crystal & space group & case & observed & method & remark & result \\
\hline
InSn2S4 & Cmmm, orthorhombic & - & - & r2SCAN+rVV10 & - & net magnetic moment μ 0.00 μB per atom \\
NbV3O8 & Cm, monoclinic & - & - & DFT-HSE06 & - & enthalpy of formation -2.68 eV per atom \\
GaCrTeO6 & P42nm, tetragonal & - & - & DFT-r2SCAN & - & ρ_calc 6.14 g/cm^3; formation energy ΔE_cp relative to the most competing phases 1 meV per atom; cohesive energy E_c 4.62 eV per atom \\
Ti2VO5 & C2/c & - & - & Boltzmann equation in r2SCAN & - & Wigner coherence term as a fraction of the total lattice thermal conductivity at 300 K (r2SCAN, Boltzmann transport) 6.13 %; average phonon broadening relative to mode frequency at 300 K from the BTE with the r2SCAN functional 1.96 % \\
4H-Ag & P63/mmc, hexagonal & (10-11) facet & Ag (Fm-3m): mean surface energy 1.14 J/m² & DFT-r2SCAN & - & surface energy 0.98 J/m^2 \\
AgAl3As2Te2 & P-4m2, tetragonal & - & - & HSE06 with spin-orbit coupling where it matters, averaged at 300 K, over all directions & - & direction-averaged hole mass from HSE06 0.66 m_e \\
DyAl & Pm-3m, cubic & - & - & DFT-r2SCAN & - & phonon-limited resistivity at 300 K along the most conductive direction (r2SCAN, with any spin-orbit correction) 22.83 micro-ohm cm \\
Cu2NiO3 & Pmmn, orthorhombic & - & - & DFT-r2SCAN & - & incompressibility 130 GPa \\
pseudobrookite Ga2TiO5 & - & - & - & DFT-r2SCAN & - & net magnetic moment μ 0.00 μB per atom \\
Zr5AlSn2 & I4/mcm, tetragonal & - & - & DFT-r2SCAN & the magnetic order is undecided & net magnetic moment μ 0.06 μB per atom \\
MgInGaO4 & P4122, tetragonal & - & - & DFT-r2SCAN & - & net magnetic moment μ 0.00 μB per atom \\
YInO3 & Pnma & - & YInO3 (P63cm): band gap 3.8 eV (powder, diffuse reflectance edge) & DFT-HSE06 & - & computed minimum direct band gap 4.30 eV; computed fundamental gap including spin–orbit effects 4.30 eV; ρ_calc 6.49 g/cm^3; formation energy ΔE_cp relative to the most competing phases 57 meV per atom \\
ErNi2Si2 & I4/mmm, tetragonal & (103) facet, nonmagnetic calculation & - & DFT-r2SCAN & - & E_vac − E_F 4.23 eV \\
BiScCr2O8 & F222, orthorhombic & - & - & r2SCAN+U & - & ρ_calc 5.22 g/cm^3; formation energy ΔE_cp relative to the most competing phases 114 meV per atom \\
La4Ge2Cl3 & P-3m1, trigonal & - & - & rev-vdW-DF2 & - & enthalpy of formation -1.65 eV per atom \\
La4PdCu3 & Pmm2, orthorhombic & - & - & DFT-PBEsol & - & shear modulus 13 GPa; Young's modulus E 35 GPa \\
Ca4YO(BO3)3 & Cm, monoclinic & (001) facet & - & r2SCAN+rVV10 & - & surface energy 1.24 J/m^2 \\
Zr10In3Bi3 & P-62m, hexagonal & - & - & the Boltzmann equation for a metal (r2SCAN, scaled by Ziman's formula, with PBEsol's spin-orbit correction) & - & phonon-limited electrical resistivity at 77 K from the Ziman formula 16.40 micro-ohm cm \\
Sr2Bi2O5 & P21/m, monoclinic & - & - & DFT-r2SCAN & - & computed energy band gap 2.68 eV \\
P2Te3 & P21/c, monoclinic & - & - & r2SCAN+rVV10 & - & r2SCAN-BTE phonon thermal conductivity at 300 K, maximised over all directions 2.72 W/(m·K) \\
Be3N2 & P63/mmc, hexagonal & - & Be3N2 (Ia-3): band gap 3.8 eV (film, ellipsometry) & DFT-HSE06 & - & computed energy band gap 4.63 eV \\
Ti2Tc3 & I4/mmm, tetragonal & - & - & DFT-r2SCAN & - & degree of current spin polarization (negative when minority-spin dominated) 0.00 %; minimum directional plasma frequency 4.17 eV; ħω_p (largest principal component) 5.44 eV; bulk resistivity times mean free path, ρ_0λ 12.3 10⁻¹⁶ Ω m²; (ρλ)_min (best transport axis) 10.5 10⁻¹⁶ Ω m²; ρ_0λ along the worst transport axis 18.7 10⁻¹⁶ Ω m² \\
Mg4TeSe3 & Pmn21, orthorhombic & temperature: 300 & - & r2SCAN+rVV10 & - & r2SCAN-BTE phonon thermal conductivity at 300 K, maximised over all directions 10.30 W/(m·K); average LTC at 300 K excluding isotope scattering, from r2SCAN Boltzmann transport calculations 9.60 W/(m·K); relative weight of four-phonon processes in the scattering of heat-conducting phonons at 300 K (r2SCAN Boltzmann transport) 14.0 %; mean free path above which phonons carry half of the heat at 300 K (Boltzmann transport, r²SCAN) 84.6 nm; lattice thermal conductivity along the a axis at 300 K from the Boltzmann transport equation with r2SCAN 8.62 W/(m·K); lattice thermal conductivity along the b axis at 300 K (BTE, r2SCAN) 8.31 W/(m·K) \\
wurtzite-stannite Cu2ZnGeS4 & Pmn21, orthorhombic & - & - & harmonic phonons in HSE06 (as a correction to r2SCAN's) & - & per-axis RMS thermal displacement of Ge atoms at 298 K from HSE06 0.0828 Å; centroid of the Ge partial vibrational density of states (VDOS) in HSE06 213 cm⁻¹ \\